Simulation summary

We ran HSE06 on Hg substituting for Zn in FrZnAs (P63/mmc) (1 in 8) and found that its calculated width of the largest electronic gap close to E_F is 0.483 eV and its calculated gap between the highest occupied and lowest unoccupied levels is 0.483 eV.
We ran r²SCAN0 on ordered Sn₀.₈Ge₀.₂S₀.₈Se₁.₂ (P3m1) and found that its calculated width of the largest electronic gap close to E_F is 1.576 eV and its calculated gap between the highest occupied and lowest unoccupied levels is 1.576 eV.
When SnPb₃SSe₃ (Amm2) is calculated with HSE06, the calculated width of the largest electronic gap close to E_F is 0.424 eV and the calculated gap between the highest occupied and lowest unoccupied levels is 0.424 eV.
When AlGa₂In₃As₆ (Pm) is calculated with r2SCAN, the calculated width of the largest electronic gap close to E_F is 0.332 eV and the calculated gap between the highest occupied and lowest unoccupied levels is 0.332 eV.
When the neutral Va(O) defect (site 1 of 4) in ordered Mg₀.₅Zn₀.₅SnO₂ (Pm) (supercell of 32 atoms) is calculated with HSE06+D3(BJ), the calculated width of the largest electronic gap close to E_F is 1.439 eV and the calculated gap between the highest occupied and lowest unoccupied levels is 1.439 eV.
We ran DD-RSH-CAM on Ga2PSb (P1) and found that its calculated width of the largest electronic gap close to E_F is 0.741 eV and its calculated gap between the highest occupied and lowest unoccupied levels is 0.741 eV.
When a neutral O vacancy (next to 1 Mn) in Y2MnAsO8 (I-4m2) (36-atom cell) is calculated with RS-DDH, the calculated width of the largest electronic gap close to E_F is 2.960 eV, the calculated gap between the highest occupied and lowest unoccupied levels is 2.960 eV, the total spin moment m_s of the cell is 8 Bohr magnetons and the maximum site-projected spin moment is 3.131 Bohr magnetons.
We ran optB88-vdW on a neutral P-on-As antisite (site 1 of 3) in Al7P2As5 (Imm2) (28-atom cell) and found that its calculated width of the largest electronic gap close to E_F is 1.475 eV and its calculated gap between the highest occupied and lowest unoccupied levels is 1.475 eV.
When In5AlP5As (Pm) is calculated with GW (G0W0@PBE), the calculated width of the largest electronic gap close to E_F is 1.258 eV and the calculated gap between the highest occupied and lowest unoccupied levels is 1.258 eV.
We ran LDA+U on a vanadium dopant on a Ti site in tetragonal TiPbO₃ (12.5% V substitution) and found that its calculated width of the largest electronic gap close to E_F is 2.214 eV and its calculated gap between the highest occupied and lowest unoccupied levels is 2.214 eV.
When TiC2O6 (P21/c) is calculated with evGW0@r²SCAN, the calculated width of the largest electronic gap close to E_F is 4.540 eV and the calculated gap between the highest occupied and lowest unoccupied levels is 4.540 eV.
When the I(Te) defect (next to 3 As) in Sn₂As₂Te₅ (P-3m1) (1 out of 20) is calculated with HSE06, the calculated width of the largest electronic gap close to E_F is 0.348 eV and the calculated gap between the highest occupied and lowest unoccupied levels is 0.000 eV.
We ran HSE06 on the N(C) defect (5-fold site) in ordered Cs₀.₅Na₀.₅C (Pbcm) (1 out of 16) and found that its calculated width of the largest electronic gap close to E_F is 3.770 eV, its calculated gap between the highest occupied and lowest unoccupied levels is 0.171 eV, its total spin moment m_s of the cell is 1 Bohr magnetons and its maximum site-projected spin moment is 0.077 Bohr magnetons.
When the neutral Va(S) defect (site 3 of 3) in ordered In₀.₈₇₅Ga₀.₁₂₅Se₀.₆₂₅S₀.₃₇₅ (P3m1) (supercell of 48 atoms) is calculated with r²SCAN+rVV10, the calculated width of the largest electronic gap close to E_F is 0.774 eV and the calculated gap between the highest occupied and lowest unoccupied levels is 0.774 eV.
When the neutral Va(Rb) defect in NbRb₂SeCl₅ (I4mm) (supercell of 36 atoms) is calculated with r2SCAN, the calculated width of the largest electronic gap close to E_F is 1.738 eV and the calculated gap between the highest occupied and lowest unoccupied levels is 0.000 eV.
We ran HSE06 on Pb₇Na₂Cs₆Sb (P1) (two dopants in close proximity) and found that its calculated width of the largest electronic gap close to E_F is 0.435 eV and its calculated gap between the highest occupied and lowest unoccupied levels is 0.435 eV.
When the neutral Xeᵢ defect in CdRbGeAs₂ (P-1) (supercell of 40 atoms) is calculated with HSE06, the calculated width of the largest electronic gap close to E_F is 1.271 eV and the calculated gap between the highest occupied and lowest unoccupied levels is 1.271 eV.
We ran HSE06 on ordered SrS₀.₂₅Se₀.₇₅ (P2/c) and found that its calculated width of the largest electronic gap close to E_F is 3.139 eV and its calculated gap between the highest occupied and lowest unoccupied levels is 3.139 eV.
When the As(S) defect in ReSSe (I-4m2) (1 out of 8) is calculated with HSE06, the calculated width of the largest electronic gap close to E_F is 0.848 eV and the calculated gap between the highest occupied and lowest unoccupied levels is 0.000 eV. As measured, undoped ReSSe (alloy, P-1) has an optical gap of 1.39 eV (exciton peak in optical absorption).
When the neutral Va(As) defect (next to 4 Ga) in AlGa₅As₂Sb₄ (Cm) (supercell of 36 atoms) is calculated with HSE06 (remark: doubtful: a label or description may not fit the structure that was computed), the calculated width of the largest electronic gap close to E_F is 0.204 eV and the calculated gap between the highest occupied and lowest unoccupied levels is 0.000 eV.
We ran AM05 on Ge substituting for Al (next to 4 As) in GaAl3P2As2 (P-4m2) (1 in 12) and found that its calculated width of the largest electronic gap close to E_F is 0.883 eV and its calculated gap between the highest occupied and lowest unoccupied levels is 0.000 eV.
We ran r2SCAN on ZnCd₃Mg₂Te₆ (Cm) and found that its calculated width of the largest electronic gap close to E_F is 1.714 eV and its calculated gap between the highest occupied and lowest unoccupied levels is 1.714 eV.
When the neutral Va(In) defect (site 3 of 3) in ordered Sc₀.₆₂₅In₀.₃₇₅N (Pmmm) (supercell of 32 atoms) is calculated with HSE06 (remark: doubtful: the moment doesn't fit the electron count, so bands are partly filled on this k-mesh), the calculated width of the largest electronic gap close to E_F is 1.537 eV, the calculated gap between the highest occupied and lowest unoccupied levels is 0.000 eV, the total spin moment m_s of the cell is 0.500 Bohr magnetons and the maximum site-projected spin moment is 0.075 Bohr magnetons.
When the N(P) defect in BeSiP₂ (I-42d) (1 out of 32) is calculated with mBJ, the calculated width of the largest electronic gap close to E_F is 1.930 eV and the calculated gap between the highest occupied and lowest unoccupied levels is 1.930 eV.